Computed values

According to MEAM (force field), Fe7 Mn3 (space group P3m1) has a volume per atom of 11.9 A^3/atom.
According to SevenNet-l3i5 (machine-learned potential), Al1 Ir1 Zr1 (space group P6̄2m) has a volume per atom of 17.6 A^3/atom.
At the LDA level, bcc lead (-0.5% uniaxial strain parallel to [001]) shows a volume per atom of 29.0 A^3/atom. Measurements on unstrained Pb (Fm-3m) find a volume of 30.32 Å³/atom (diffraction).
At the SevenNet-l3i5 (machine-learned potential) level, Cu4 Rh1 Ta1 (space group F4̄3m) shows a volume per atom of 12.8 A^3/atom.
According to GFN1-xTB (tight binding), Se5 Ti3 (space group C2/c) has a volume per atom of 20.4 A^3/atom.
According to PET-MAD-S 1.6 (machine-learned potential), Sn4SeS3 (space group Pm) (-3.6% biaxial strain in the (010) plane) has a volume per atom of 24.6 A^3/atom.
At the PBEsol level, YZn2O6 (space group P-31m) shows a volume per atom of 11.8 A^3/atom.
According to HSE06, Mg3 Se5 Te1 Zn3 (space group P3m1) has a volume per atom of 25.7 A^3/atom.
At the r2SCAN level, A15 Nb3Ge (space group Pm-3n) (-0.5% biaxial strain in the (111) plane) shows a volume per atom of 17.0 A^3/atom. In the lab, unstrained Nb3Ge (Pm-3n) shows a volume of 17.25 Å³/atom (diffraction).
According to PET-MAD-S 1.6 (machine-learned potential), Cr1 Fe1 H1 (space group Pmma) (-0.75% equibiaxial strain in (100)) has a volume per atom of 7.6 A^3/atom.
At the r2SCAN level, Ca1 In1 N1 Sr1 (space group Cmcm) shows a volume per atom of 24.4 A^3/atom.
At the HSE06 level, Mo1 O8 Pb2 W1 (space group I4̄) shows a volume per atom of 15.2 A^3/atom.
At the PBEsol level, Hg1 Mg2 Se2 Te1 (space group Cm) shows a volume per atom of 29.2 A^3/atom.
At the PET-OMat-S (machine-learned potential) level, D03-ordered triiron aluminide (-3.6% uniaxial strain parallel to [111]) shows a volume per atom of 11.4 A^3/atom.
According to MACE-MPA-0 (machine-learned potential), Fe5Co2Ni (space group F222) has a volume per atom of 11.6 A^3/atom.
At the HSE06 level, YPd2Tl3 (space group P6/mmm) shows a volume per atom of 22.7 A^3/atom.